Q: What does r²SCAN give for CsTaCl6 in F-43m, cubic?
A: The volume per atom is 35 Å3/atom.

Q: What does rev-vdW-DF2 give for SbSeI in Pnma, orthorhombic?
A: The volume per atom is 32 Å3/atom.
Experiment gives SbSeI (Pnma) a volume of 31.15 Å³/atom (diffraction).

Task: estimate the GGA-PBE result for spinel CdFe2O4.
Answer: volume per atom 12 Å3/atom

Task: estimate the r²SCAN result for RhNb3Se6 in P6_322, hexagonal.
Answer: volume per atom 20 Å3/atom

Task: estimate the r²SCAN result for Zr4Ta2N3 in P4mm, tetragonal.
Answer: volume per atom 15 Å3/atom

Task: estimate the r2SCANh result for ordered Mg1.5Cd1.5B2O6 in R3, rhombohedral.
Answer: volume per atom 11 Å3/atom

Task: estimate the GGA-PBE result for UPt2Si2 in P4/nmm, tetragonal.
Answer: volume per atom 18 Å3/atom
Experimentally, it has a volume of 17.07 Å³/atom (diffraction).

Task: estimate the GGA-PBE result for LaMnO3 in R-3c.
Answer: volume per atom 12 Å3/atom
Experiment gives it a volume of 11.80 Å³/atom (diffraction).

Q: What does r2SCAN+rVV10 give for CoSeI in Pmmn, orthorhombic?
A: The volume per atom is 24 Å3/atom.

Q: What does r²SCAN give for Li2BO2F in Pmc21?
A: The volume per atom is 9 Å3/atom.

Q: What does r²SCAN give for BeVO2(AsO4) in Cc?
A: The volume per atom is 13 Å3/atom.

Q: What does r2SCAN+rVV10 give for MgSc2S4 in Fd-3m, cubic?
A: The volume per atom is 21 Å3/atom.
Measurements on MgSc2S4 (Fd-3m) find a volume of 21.43 Å³/atom (diffraction).

Q: What does r²SCAN give for NpReB4 in Pbam, orthorhombic?
A: The volume per atom is 10 Å3/atom.

Q: What does r2SCANh give for CaZnOS in P6_3mc, hexagonal?
A: The volume per atom is 17 Å3/atom.

Q: What does r2SCAN+rVV10 give for Ba2InO3Br in P4/nmm, tetragonal?
A: The volume per atom is 20 Å3/atom.

Q: What does r²SCAN give for Ba3(BO3)2 in R-3c, rhombohedral?
A: The volume per atom is 16 Å3/atom.